monoclinic PbCrO₄ (lead chromium oxide) in P2₁/c / SCAN / calculated minimum direct band gap: 2.18 eV; vs observed: band gap = 2.3 eV
Ca5(BO3)3F in Cm, on the r2SCAN structure / PBE0 / calculated minimum direct band gap: 6.78 eV
In6S7 in P21/m, on the r2SCAN structure / G0W0@r2SCAN / calculated minimum direct band gap: 1.11 eV; vs observed: band gap = 0.75 eV (intrinsic dark conductivity)
2-MnP₄, on the r2SCAN structure / r2SCANh / calculated minimum direct band gap: 1.42 eV; vs observed: MnP4 (monoclinic 8-layer (8L), C2/c): band gap = 0.28 eV (single crystal, thermal gap, twice the resistivity activation energy, resistivity vs temperature)
alpha-CCuNS, on the r2SCAN structure / LAK / calculated minimum direct band gap: 2.75 eV; vs observed: CCuNS (rhombohedral beta-CCuNS, R3m): smallest direct gap = 3.84 eV (film, UV-vis absorption)
wurtzite MgTe in P6₃mc, on the r2SCAN+rVV10 structure / QSGW with the vertex / calculated minimum direct band gap: 4.13 eV; vs observed: band gap = 3.49 eV (β, wurtzite, direct)
β-NaFeO2-type GaLiS₂ / HSE / calculated minimum direct band gap: 4.23 eV; vs observed: band gap = 4.15 eV
Sr-åkermanite (MgO₇Si₂Sr₂) in P-42₁m, on the r2SCAN structure / G0W0@r2SCAN / calculated minimum direct band gap: 8.06 eV
chalcopyrite CdGeP₂ in I-42d / BEEF-vdW / calculated minimum direct band gap: 0.61 eV; vs observed: band gap = 1.8 eV (0 K)
In2BP3O12 in P63/m / PBE0 / calculated minimum direct band gap: 6.84 eV
Bi2WO6 in Pca21, on the r2SCAN structure / CAM-B3LYP / calculated minimum direct band gap: 6.30 eV
Cs2Hg6S7 in P42nm / r2SCAN, corrected for spin-orbit coupling / calculated minimum direct band gap: 0.92 eV; vs observed: band gap = 1.65 eV
tetragonal Ag₃CuS₂ (silver copper sulfide) in I4₁/amd, on the r2SCAN structure / DD-RSH-CAM with spin-orbit coupling / calculated minimum direct band gap: 1.04 eV; vs observed: optical gap = 1.05 eV (at room temperature, by diffuse reflectance, on a powder)
cubic LiZnP (lithium zinc phosphide) in F-43m, on the r2SCAN structure / DD-RSH-CAM with spin-orbit coupling / calculated minimum direct band gap: 2.76 eV
BaPd(IO3)4 in P1 / HSEsol / calculated minimum direct band gap: 4.04 eV; vs observed: band gap = 1.97 eV (UV-vis diffuse reflectance)
xenotime O₄PTb / HSE06+D3 (remark: 4f levels left out) / calculated minimum direct band gap: 8.14 eV
Ba2B6O9(OH)4 in P21, on the r2SCAN structure / G0W0@r2SCAN, plus r2SCAN's shift by spin-orbit coupling / calculated minimum direct band gap: 8.69 eV
AlGdO₃ perovskite / HSE / calculated minimum direct band gap: 6.92 eV; vs observed: optical gap = 7.08 eV (host exciton energy)
elpasolite BiCl₆Cs₂Na / r2SCANh / calculated minimum direct band gap: 4.95 eV
hübnerite (MnO₄W), on the r2SCAN+U structure / r2SCANh / calculated minimum direct band gap: 3.06 eV
chalcopyrite CdSnP2 in I-42d, on the r2SCAN+rVV10 structure / r2SCAN0 / calculated minimum direct band gap: 2.03 eV; vs observed: band gap = 1.23 eV (77 K, direct, A transition, photoluminescence)
cubic NbFeSb (niobium iron antimonide) in F-43m / HSE06+D3 / calculated minimum direct band gap: 2.24 eV
B1 PbTe / r²SCAN / calculated minimum direct band gap: 1.08 eV; vs observed: smallest direct gap = 0.32 eV (rocksalt, 300 K, direct)
spinel CdCr₂O₄ in Fd-3m / r2SCAN+D4 / calculated minimum direct band gap: 2.48 eV
spinel Cr₂HgS₄ / B3LYP / calculated minimum direct band gap: 1.50 eV; vs observed: optical gap = 1.4 eV (optical absorption edge)
Rb3Nb2AsSe11 in Cc, on the r2SCAN+rVV10 structure / DD-RSH-CAM with spin-orbit coupling / calculated minimum direct band gap: 2.35 eV
hexagonal CaOSZn in P6₃mc / HSE06+D3 / calculated minimum direct band gap: 4.18 eV; vs observed: band gap = 3.7 eV (experimental value quoted from Sambrook et al. 2007)
anglesite (O₄PbS) / r²SCAN / calculated minimum direct band gap: 4.93 eV
LiBa4Ga5Se12 in P-421c / revPBE / calculated minimum direct band gap: 1.76 eV
Na2CdSnS4 in C2, on the r2SCAN+rVV10 structure / an optimally tuned hybrid with spin-orbit coupling / calculated minimum direct band gap: 3.81 eV
ThOTe in P4/nmm / RPBE (remark: it relaxed far from the starting structure) / calculated minimum direct band gap: 0.95 eV; vs observed: optical gap = 1.45 eV (at an unstated temperature, by optical absorption, on a single crystal)
tetragonal ordered In₀.₅Al₀.₅P in I-42d, on the r2SCAN structure / an optimally tuned hybrid with spin-orbit coupling / calculated minimum direct band gap: 2.50 eV; vs observed: In0.5Al0.5P (alloy, F-43m): smallest direct gap = 2.61 eV (film, 6e+17 carriers per cm³, p-type cladding layer in laser structure, photoreflectance)